Simulation summary

With LAK, we obtain for Co6AgNi (space group No. 187) a net moment of 1.48 μB/atom.
With r2SCAN, we obtain for ordered Rb0.5K0.5CoO2 (space group No. 2) a net moment of 0.00 μB/atom.
With PBE, we obtain for V2AlO4 (space group No. 141) a net moment of 0.00 μB/atom.
Calculations on CoHg5O6 (space group No. 156) with HSEsol yield a net moment of 0.25 μB/atom.
Calculations on C15 ScFe2 with PBEsol yield a net moment of 0.84 μB/atom. Experimentally, ScFe2 (P63/mmc) has a net moment of 0.773 μB/atom (at 4 K, from magnetisation isotherms, on a powder).
With PBE+U, we obtain for GeFe2O4 (space group Fd-3m) (spins ferromagnetic) a net moment of 1.14 μB/atom.
With SCAN, we obtain for Co2GeSi (space group Pmn21) a net moment of 0.26 μB/atom.
With r2SCAN, we obtain for VSnS4 (space group Cmmm) (at 1.5 GPa) a net moment of 0.18 μB/atom.
Calculations on Pd4VSi (space group No. 59) with WC (remark: not the ground state) yield a net moment of 0.29 μB/atom.
Calculations on a 2D sheet of BiVBr6 (+2% uniaxial strain along the shortest lattice vector) with PBEsol yield a net moment of 0.25 μB/atom.
Calculations on MnFe2 (space group No. 164) (biaxially strained by -1.5% in the (0001) plane) with PBE yield a net moment of 1.68 μB/atom.
Calculations on NiCu (space group Fdd2) with PBEsol yield a net moment of 0.10 μB/atom.